- SbAsP$_{2}$ in Cm, no. 8: DFT-HSE06 computed smallest direct gap 0.61 eV
- SbNS$_{2}$F$_{6}$ in C2/m, no. 12: DFT-HSE06 computed smallest direct gap 3.49 eV
- thortveitite-type indium pyrosilicate: DFT-HSE06 computed smallest direct gap 4.79 eV
- Mn$_{3}$As$_{2}$ in P-3m1, no. 164: DFT-HSE06 computed smallest direct gap 1.55 eV
- K$_{2}$LiInAs$_{2}$ in Cmce, no. 64: DFT-HSE06 computed smallest direct gap 1.37 eV
- potassium lanthanum tetrafluoride in P4/mmm, no. 123: DFT-HSE06 computed smallest direct gap 9.37 eV
- WSb2O6 in P21/c: DFT-HSE06 computed smallest direct gap 1.28 eV [measured: WSb2O6 (P-1): band gap = 2.38 eV (nanostructure, UV-vis absorption edge of a suspension)]
- cubic perovskite caesium calcium fluoride: DFT-HSE06 computed smallest direct gap 9.12 eV, density 4.06 g/cm3, formation energy ΔE$_{cp}$ relative to the most competing phases -10 meV per atom
- elpasolite caesium silver antimony chloride: DFT-HSE06 computed smallest direct gap 3.29 eV, density 3.74 g/cm3, formation energy ΔE$_{cp}$ relative to the most competing phases 2 meV per atom
- NaSbSe$_{2}$ in R-3m, no. 166: DFT-r2SCAN computed smallest direct gap 1.16 eV [measured: NaSbSe2 (Fm-3m): band gap = 1.3 eV (298 K, approximate)]
- cubic NaTaO3 in Pm-3m: DFT-HSE06 computed smallest direct gap 4.51 eV [measured: NaTaO3 (perovskite, Pnma): band gap = 3.96 eV]
- filled β-cristobalite-type CsTaN2 in Fd-3m: DFT-HSE06 computed smallest direct gap 3.15 eV [measured: band gap = 2.2 eV (powder, diffuse reflectance)]
- Ra$_{2}$TiSnO$_{6}$ in Fm-3m, no. 225: DFT-HSE06 computed smallest direct gap 4.18 eV
- PbBeF4 in I41/a: DFT-r2SCAN computed smallest direct gap 5.92 eV
- Cs$_{2}$TiAs$_{2}$ in Ibam, no. 72: DFT-HSE06 computed smallest direct gap 0.85 eV
- RbZn$_{2}$AsTe in I4mm, no. 107: DFT-HSE06 computed smallest direct gap 1.64 eV, density 5.02 g/cm3, formation energy ΔE$_{cp}$ relative to the most competing phases 3 meV per atom
- LiCuCN2 in Cmme: DFT-r2SCAN computed smallest direct gap 1.97 eV
- rhombohedral perovskite barium metatitanate: DFT (LDA) computed smallest direct gap 2.34 eV [measured: BaTiO3 (P4mm): smallest direct gap = 3.05 eV (298 K, optical absorption)]
- Sn2TeI2 in R-3m: HSE06+D3 computed smallest direct gap 1.13 eV, density 5.80 g/cm3, formation energy ΔE$_{cp}$ relative to the most competing phases 21 meV per atom
- Ba$_{2}$CdSe$_{3}$ in Pnma, no. 62: DFT-HSE06 computed smallest direct gap 2.58 eV
- IrAsTe in P2$_{1}$3, no. 198: DFT-HSE06 computed smallest direct gap 2.01 eV
- ordered Ba$_{0.75}$Ca$_{0.25}$TiO$_{3}$ in P4mm, no. 99: DFT-HSE06 computed smallest direct gap 3.47 eV
- lithium zinc chloride in Pmn2$_{1}$, no. 31: r²SCAN+rVV10 computed smallest direct gap 5.49 eV
- cubic yttrium sesquioxide: DFT-r2SCAN computed smallest direct gap 4.70 eV [measured: band gap = 5.6 eV (approximate value)]